Task: estimate the PET-OMAD-S (machine-learned potential) result for ordered W$_{0.5}$Mo$_{2.5}$Nb (space group I4/mmm).
Answer: G$_H$ 85.59 GPa, Young's modulus (Voigt–Reuss–Hill average) 229.3 GPa, elastic constant C$_{11}$ 397.7 GPa, elastic constant C$_{12}$ 159.4 GPa, elastic constant C$_{13}$ 158.0 GPa and elastic constant C$_{33}$ 397.0 GPa

Task: estimate the HISS+SOC result for Hf$_2$TiTe$_3$H$_6$ (space group Cm).
Answer: theoretical band-gap energy 0.54 eV

Q: What does DFT-PBEsol give for MgSn2As2 (space group Cmc21) (remark: without LO-TO splitting)?
A: The maximum zone-center phonon frequency (no LO-TO splitting) is 240 cm-1.

Task: estimate the DFT (LDA) result for BeHg$_2$Te$_3$ (space group Cmc2$_1$) (remark: doubtful: it includes the strain energy of another functional's geometry).
Answer: heat of formation -0.17 eV/atom

Task: estimate the M06-2X result for HgZn$_2$S$_3$ (space group Imm2).
Answer: theoretical smallest direct gap 4.722 eV

Q: What does PET-MAD-S 1.6 (machine-learned potential) give for Sc$_2$AlF$_9$ (space group P$\bar{3}$m1) ((0001)-plane biaxial strain: -2.4%)?
A: The mean atomic volume is 14.4 Å³/atom.

Q: What does DFT-PBEsol give for ZrGeO$_4$ (space group Cmmm) ((001)-plane biaxial strain: +1.5%) (remark: without LO-TO splitting)?
A: The maximum zone-center phonon frequency (no LO-TO splitting) is 754 cm-1.
Experimentally, unstrained ZrGeO4 (I41/a) has a highest zone-centre phonon of 802 cm⁻¹ (powder, Raman spectroscopy).

Task: estimate the PET-OMat-S (machine-learned potential) result for RuCoAl (space group Cmcm) ((001)-plane biaxial strain: +1.6%).
Answer: strain energy per atom 7.088 meV/atom and direction-averaged in-plane stress σ$_{ip}$ (positive for tension) 5.301 GPa

Q: What does WC give for Zr$_2$VC$_3$ (space group P$\bar{3}$m1)?
A: The heat of formation is -0.72 eV/atom.

Q: What does HISS give for Zr2N2Se (space group P63/mmc) (+1% biaxial strain in the (0001) plane)?
A: The mean atomic volume is 15.2 Å³/atom.

Q: What does DFT-PBEsol give for CaInICl$_2$ (space group Cmc2$_1$)?
A: The heat of formation is -1.64 eV/atom.

Q: What does DFT (r2SCAN) give for Ti$_2$GeO$_6$ (space group P$\bar{3}$1m) (fixed Ti$_2$SnO$_6$ cell)?
A: The theoretical smallest direct gap is 2.120 eV.